CoPt (space group Pnma) was studied in MS-B86bl, where its volume equals 13 Å³ per atom. Measurements on CoPt (P4/mmm) find a volume of 13.34 Å³/atom (diffraction).
ordered Ba0.5Sr0.5Cl2 (space group P4/mmm) (+1.6% biaxial strain in the (110) plane) was studied in LDA, where its volume equals 28 Å³ per atom.
Within r2SCAN+D4, krypton (space group R-3m) (at 8 GPa) is found to have a volume of 29 Å³ per atom.
RuO2 (space group P42/mnm) (-1% biaxial strain in the (001) plane) was studied in GFN1-xTB (tight binding), where its volume equals 10 Å³ per atom. Experiment gives unstrained RuO2 (P42/mnm) a volume of 10.45 Å³/atom (diffraction).
Within GGA-PBEsol, Na2MgSiS4 (space group I-42m) is found to have a volume of 20 Å³ per atom.
Within GGA-PBEsol, RuAgF6 (space group P-31c) is found to have a volume of 15 Å³ per atom.
Within SevenNet-l3i5 (machine-learned potential), Co3Cu (space group Pmmn) is found to have a volume of 11 Å³ per atom.
Within r²SCAN, Ge3Si6C (space group R3m) (+1% biaxial strain in the (0001) plane) is found to have a volume of 19 Å³ per atom.
Mn3Ir13 (space group Amm2) was studied in GGA-PBEsol (remark: not the ground state), where its volume equals 14 Å³ per atom.
NpCo2Ge2 (space group I4/mmm) was studied in HSE12s (remark: doubtful), where its volume equals 17 Å³ per atom.
HfRu3C (space group Pm-3m) was studied in GGA-PBEsol, where its volume equals 13 Å³ per atom.
Pt2Al3 (space group P-3m1) was studied in LDA, where its volume equals 16 Å³ per atom.
Within r²SCAN, Hf2TiSiC4 (space group P3m1) (P3m1 order with 30% unlike pairs) is found to have a volume of 14 Å³ per atom.
Within MACE-MPA-0 (machine-learned potential), La2NiCuSi4 (space group Amm2) is found to have a volume of 18 Å³ per atom.
Within HSE, thallium(I) sulfide (space group P-3m1) is found to have a volume of 33 Å³ per atom. In the lab, Tl2S (P-3m1) shows a volume of 28.71 Å³/atom (diffraction).
CH5NO2 (space group Pc) (at 1 GPa) was studied in MACE-MPA-0+D3(BJ) (machine-learned potential), where its volume equals 8 Å³ per atom.
Within GGA-PBEsol, BeHg3SeTe3 (space group Amm2) is found to have a volume of 30 Å³ per atom.
Within r²SCAN, TaW2Pt (space group Fm-3m) is found to have a volume of 16 Å³ per atom.
Within HSE, Sr2Sb2O2Se3 (space group C2/m) is found to have a volume of 24 Å³ per atom. When Sr2Sb2O2Se3 (P21/c) is measured, the volume is 24.05 Å³/atom (295 K, diffraction).
Within HSE, LaHfPO6 (space group P312) is found to have a volume of 13 Å³ per atom.
ordered AgAl0.5In0.5STe (space group C2) was studied in HSE, where its volume equals 27 Å³ per atom.
Within PET-OMat-S+D3(BJ) (machine-learned potential), ordered Sn0.5Si0.5N (space group Ima2) (at 10 GPa) is found to have a volume of 12 Å³ per atom.
Within SevenNet-l3i5+D3(BJ) (machine-learned potential), Sn3GeO8 (space group C222) is found to have a volume of 13 Å³ per atom.
Within r²SCAN, ZrTiSi2 (space group Pmm2) (at 3 GPa) is found to have a volume of 16 Å³ per atom.
Within HSE, ordered Zr0.75Ti0.25Se2 (space group Cmmm) (-1.5% uniaxial strain along [010]) is found to have a volume of 25 Å³ per atom.
Within PET-MAD-S 1.6 (machine-learned potential), Ag2ZnF4 (space group Aem2) is found to have a volume of 16 Å³ per atom.
MgZrCo2 (space group Fm-3m) (+4.5% biaxial strain in the (110) plane) was studied in GGA-PBEsol, where its volume equals 15 Å³ per atom.
Within rVV10, carbon dioxide-III (space group Cmce) (+0.75% biaxial strain in the (010) plane) is found to have a volume of 14 Å³ per atom. When unstrained CO2 (Pa-3) is measured, the volume is 14.82 Å³/atom (150 K, diffraction).
Within PET-OMat-S (machine-learned potential), MgC2 (space group P42/mnm) (-1.5% biaxial strain in the (100) plane) is found to have a volume of 13 Å³ per atom.
Mg2Y3 (space group P4/mmm) (at 1.5 GPa) was studied in PET-MAD-S 1.6 (machine-learned potential), where its volume equals 28 Å³ per atom.
GeSb4Se7 (space group P-3m1) (at 8 GPa) was studied in LDA, where its volume equals 22 Å³ per atom.
MoPd3 (space group R-3m) was studied in HSEsol, where its volume equals 14 Å³ per atom.